Simulation summary

DFT-PBE gives PdPtSi$_2$ (P2$_1$/m) a volume per atom of 15.3 Å^3/atom.

SCAN predicts that a sheet of NbSnPtS6 (remark: doubtful) has an E$_{vac}$ − E$_F$ of 5.04 eV.

r2SCAN+D3(BJ) gives a sheet of CuI (P3m1) (3 layers) a conduction-band effective mass of 0.31 m_e.

RPBE predicts that a (010)-oriented AlGaInAs$_3$ surface (Imm2) (t$_{film}$ = 4.2 Å) has an EA of 3.73 eV.

DFT-PBE gives a Ga substitutional on Ge (Ga$_{\mathrm{Ge}}$) in spinel GeFe$_2$O$_4$ (1 out of 4) a DOS near E$_F$ (about ±0.4 eV) of 0.465 states/eV per atom, a DOS spin polarization near E$_F$ of -98.95 %, a total spin magnetic moment of the cell of 33 Bohr magnetons and a maximum local spin moment of 3.460 Bohr magnetons.

DFT-r2SCAN predicts that a (11$\bar{2}$0)-oriented ScP surface (P6$_3$/mmc) (t$_{film}$ = 3.7 Å) has a VBM depth below vacuum of 5.51 eV.

DFT (LDA) predicts that a sheet of NbS$_2$ (P6$_3$/mmc) (2-layer-thick film) has an E$_{vac}$ − E$_F$ of 6.38 eV.

DFT-PBE gives a neutral Ga vacancy in In2GaAlN4 (P3m1) (32-atom cell) an avg. 1NN radial relaxation around the defect (+ outward, − inward) of 0.292 Å and a maximum atomic displacement in the host lattice of 0.354 Å.

HSE06@PBE gives a (001)-oriented Ge surface (Cmcm) (6.6 Å layer with hydrogen surface passivation) (remark: doubtful: the k-points may have missed a band edge, or a crossing of bands) a calculated direct band gap of 1.235 eV.

MACE-MPA-0 (machine-learned potential) gives a (11$\bar{2}$0)-oriented GaInPAs surface (R3m) (t$_{film}$ = 6.2 Å) a specific surface energy of 0.56 J/m².

DFT-PBE gives a (001)-oriented Ta$_2$HfC$_3$ surface (Immm) (t$_{film}$ = 19.2 Å) a DOS near E$_F$ (about ±0.2 eV) of 0.284 states/eV per atom.

DFT (LDA) gives neutral H at an interstitial site (H$_{\mathrm{i}}$) in GaCCl (P$\bar{3}$m1) (supercell of 24 atoms) a DOS near E$_F$ (about ±0.4 eV) of 0.127 states/eV per atom.

DFT-PBEsol gives a Nb substitutional on Mo (Nb$_{\mathrm{Mo}}$) in MoTa (Cmmm) (doped with 12.5% niobium) a DOS near E$_F$ (about ±0.4 eV) of 0.775 states/eV per atom.

DFT-PBEsol gives a neutral H interstitial in Ca2ZnN2 (I4/mmm) (25-atom cell, from the pure elements) a formation energy of 0.08 eV.

DFT-HSE06 predicts that S substituting for Se in CrNiSe2 (P-3m1) (1 in 18) has a total spin magnetic moment of the cell of 18 Bohr magnetons and a maximum local spin moment of 3.291 Bohr magnetons.

DFT-PBEsol predicts that Eu3Zn6As4P2 (C2/m) has a mass density of 6.660 g/cc, an avg. NN distance r$_{NN}$ of 2.547 Å, a cell parameter a of 7.137 Å, a unit-cell parameter b of 12.36 Å, a unit-cell edge length c of 6.840 Å and a β angle of the conventional unit cell of 90.11 deg.

SevenNet-0 (machine-learned potential) predicts that a neutral Ti vacancy in TiTa3Al2C2 (P3m1) (32-atom cell, from the pure elements) has a formation energy of 4.24 eV.

DFT-HSE06 predicts that a (110)-oriented beta-SiC surface (4.6 Å layer with hydrogen surface passivation) has an EA of 2.16 eV.

DFT-PBEsol predicts that a (11$\bar{2}$0)-oriented AlIn$_4$As$_2$Sb$_3$ surface (R3m) (t$_{film}$ = 4.5 Å) (remark: doubtful: it includes the strain energy of another functional's geometry) has a specific surface energy of 0.40 J/m².

rev-vdW-DF2 gives a Sb substitutional on S (Sb$_{\mathrm{S}}$) (site 1 of 7) in W$_3$NbS$_7$Se (P3m1) (1 out of 21) (remark: doubtful: the average over energy may be far from the value at the Fermi level itself, and can even change the other way) a DOS near E$_F$ (about ±0.4 eV) of 0.196 states/eV per atom.

DFT-PBEsol predicts that Cu5Zn2 (C2/m) has a shortest interatomic distance of 2.522 Å.

DFT-PBE gives a (100)-oriented SnSiO$_4$ surface (Pmn2$_1$) (t$_{film}$ = 6.0 Å) a calculated direct band gap of 1.303 eV.

DFT-PBEsol predicts that NiCoBaAs$_2$ (I$\bar{4}$m2) has a DOS near E$_F$ (about ±0.2 eV) of 0.946 states/eV per atom, a DOS spin polarization near E$_F$ of -16.29 % and a maximum local spin moment of 0.659 Bohr magnetons.

DFT-PBE gives NiAs-type FeSe a net magnetization of 1.15 μ_B/atom.

DFT-PBEsol predicts that PbHfSr$_2$O$_6$ (P4/mmm) has a C$_{44}$ of 64.41 GPa and a highest Gamma-point phonon wavenumber of the calculated cell of 793.5 cm-1.

DFT-PBEsol predicts that Bi$_2$PbSnFe$_{12}$ (P$\bar{6}$m2) has a mass density of 10.26 g/cc, an avg. NN distance r$_{NN}$ of 2.513 Å, a cell parameter a of 5.581 Å, a unit-cell edge length c of 8.489 Å, an average distance d$_{avg}$ from Sn to the 12 nearest atoms of 2.788 Å and an average distance d$_{avg}$ from Pb to the 12 nearest atoms of 2.805 Å.

DFT-r2SCAN gives wurtzite BN a formation energy of -1.30 eV atom⁻¹. Experimentally, BN (P63mc) has a formation enthalpy of -263.2 kJ/mol, or -1.364 eV/atom (powder, 298.15 K, fluorine bomb calorimetry).

DFT-PBEsol predicts that the (010) surface of ReSb4 (P-1) (12.9 Å film) has an E$_{vac}$ − E$_F$ of 4.52 eV.

DFT (LDA) gives a (110)-oriented CoFeRuSi surface (F$\bar{4}$3m) (t$_{film}$ = 6.0 Å) an avg. NN distance r$_{NN}$ of 2.398 Å, a slab thickness d between the centres of the outermost atoms of 4.131 Å and a shortest interatomic distance of 2.337 Å.

PBE+D3(BJ) gives a neutral vacancy on the Si sublattice (V$_{\mathrm{Si}}$) (site 1 of 3) in Ge$_3$Si$_3$N$_8$ (Cc) (28-atom cell, μ$_i$ = μ$_i$(pure element)) (remark: doubtful: it includes the strain energy of another functional's geometry) a formation energy of 11.45 eV.

DFT-PBEsol predicts that a neutral vacancy on the Cs sublattice (V$_{\mathrm{Cs}}$) in vacancy-ordered double perovskite SnCs$_2$Br$_6$ (supercell of 36 atoms) has a calculated largest energy gap near the Fermi level of 1.248 eV and a calculated gap between the highest occupied and lowest unoccupied levels of 0.000 eV.

PET-OMat-S+D3(BJ) (machine-learned potential) predicts that neutral H at an interstitial site (H$_{\mathrm{i}}$) in In$_3$AlS$_6$ (R3) (30-atom cell, μ$_i$ = μ$_i$(pure element)) has a formation energy of 0.56 eV.